Calculated properties

| Formula | Symmetry | observed | Functional | Result |
|---|---|---|---|---|
| MgCrP2O7 | C2 | - | r2SCAN+U | energy above the convex hull 25 meV atom⁻¹; density ρ 3.43 g cm⁻³ |
| tetragonal strontium calcium telluride SrCaTe2 | P4/mmm | - | r2SCAN+rVV10 | energy above the convex hull 22 meV atom⁻¹; cohesive energy 4.25 eV atom⁻¹; density ρ 4.59 g cm⁻³; E_form (SOC) -1.953 eV atom⁻¹ |
| BaSr3Mo4O12 | P4/nmm | - | HSE06 | calculated electronic band gap 0.8 eV |
| triclinic GaPOS3 | P1 | - | r2SCAN | average volume per atom 21 Å³ per atom |
| Zr4TaZn5 | P4/mmm | - | r2SCAN | average volume per atom 18 Å³ per atom |
| β-barium tetraborate | - | BaB4O7 (P21/c): refractive index = 1.666 (powder, at 589 nm, greatest principal value, grain immersion in white light) | r2SCAN shifted to the HSE06 gap | refractive index in the long-wavelength limit 1.74; clamped-ion dielectric permittivity ε(∞) 3.02; 589 nm refractive index 1.75; long-wavelength refractive-index anisotropy 0.003; birefringence at 589 nm 0.003; Abbe number 97 |
| orthorhombic intermetallic La2Ga3Al2 | Cmcm | - | r2SCAN | La 5d contribution to N(EF) in states per eV per La atom 0.60; La 4f contribution to N(EF) in states per eV per La atom 0.078; Ga 4s contribution to N(EF) in states per eV per Ga atom 0.036; Ga 4p contribution to N(EF) in states per eV per Ga atom 0.22; Al 3p contribution to N(EF) in states per eV per Al atom 0.24 |
| monoclinic cesium rubidium hydride Cs5RbH6 | C2/m | - | r2SCAN+rVV10 | calculated electronic band gap 2.6 eV |
| tetragonal intermetallic ScZr9In2 | P4/mmm | - | r2SCAN | nearest-neighbour Zr–Zr distance 3.14 angstrom; distance between the nearest scandium and zirconium atoms 3.17 angstrom; distance between the nearest zirconium and indium atoms 3.17 angstrom |
| orthorhombic intermetallic MnRhPt2 | Cmmm | - | r2SCAN | Fermi-level DOS including spin-orbit effects 0.71 per eV per atom; E_coh with spin-orbit coupling 5.12 eV atom⁻¹ |
| rhombohedral sodium thallium indium oxide Na4TlIn3O8 | R-3m | - | r2SCAN | electron effective mass 0.31 mₑ |
| orthorhombic intermetallic SrCaPt2Zn | Imm2 | - | r2SCAN | principal component of the electric field gradient at the strontium site -6.17 ×10²¹ V/m²; EFG asymmetry parameter η at the Sr site 0.76; magnitude of the Sr quadrupole coupling constant 45.5 MHz; highest zero-field quadrupole resonance frequency of the Sr nuclei 7.21 MHz; principal component of the electric field gradient at the calcium site -2.44 ×10²¹ V/m²; EFG asymmetry parameter η at the Ca site 0.98 |
| monoclinic intermetallic Sr2Cu3Zn2 | C2/m | - | r2SCAN | distance between the nearest copper and zinc atoms 2.48 angstrom; distance between the nearest strontium and copper atoms 3.08 angstrom |
| CuO | I4/m | - | r2SCAN + SOC | copper orbital moment m_orb for the [0.01 0 1] spin direction 0.022 μB; copper orbital moment m_orb for the [−0.71 1 0.04] spin direction 0.045 μB |
| SbI2Cl | Imm2 | - | r2SCAN+rVV10 | electron occupation of the 5s subshell per antimony atom 1.9; Sb 5s-band center vs. VBM (occupied states) -8.11 eV; electron occupation of the 5p subshell per antimony atom 2.3; electron occupation of the 5p subshell per iodine atom 5.2; I 5p-band center vs. VBM (occupied states) -1.66 eV; electron occupation of the 3p subshell per chlorine atom 5.4 |
| hexagonal intermetallic Ca3Mg2Pt3 | P6_3/mcm | - | r2SCAN | average Ca Bader charge 1.30 e; average Mg Bader charge 1.52 e; average Pt Bader charge -2.31 e |
| monoclinic bismuth protactinium sulfide BiPaS4 | C2/m | - | r2SCAN+rVV10 | electron effective mass me* along the c direction 1.6 mₑ; electron effective mass me* along the b direction 2.1 mₑ; effective electron mass along a* 25 mₑ |
| K2Te3 | Pnma | - | r2SCAN + SOC | magnitude of the valence-band spin splitting 0.00 meV; valence-band spin-splitting constant 0.00 eV Å; conduction band spin-splitting energy 0.00 meV; linear spin-splitting coefficient of the conduction band 0.00 eV Å |
| monoclinic C2H8AgClN2O4 | P2_1/c | - | r2SCAN+rVV10 | calculated min. direct gap 4.07 eV |
| orthorhombic intermetallic TiAgZn6 | Amm2 | - | r2SCAN | DOS(EF) 0.36 per eV per atom |
| monoclinic intermetallic Ca3Y2Pt4 | P2_1/c | - | r2SCAN | average Bader volume of Ca 13.3 Å3; average Bader volume of Y 16.5 Å3; average Bader volume of Pt 33.6 Å3 |
| tetragonal barium holmium uranium oxide Ba2HoUO6 | I4/m | - | r2SCAN+U shifted to the HSE06 gap | refractive index perpendicular to the c axis at 589 nm 2.01; refractive index nc at 589 nm 2.04 |
| hexagonal intermetallic CoIn6Bi2 | P-62m | - | r2SCAN+rVV10 | Co-projected spin moment magnitude from a calculation with spin-orbit coupling 0.94 μB |
| orthorhombic bismuth thiochloride | Pnma | - | r2SCAN+rVV10 shifted to the HSE06 gap | calculated onset energy in excess of the band gap Eg 0.23 eV; energy at which direct absorption first reaches 10 per micrometre 3.24 eV; α_dir(589 nm) 0.00 per μm; limiting efficiency of a 0.5-micrometre-thick solar cell based on the direct absorption spectrum 7.2 % |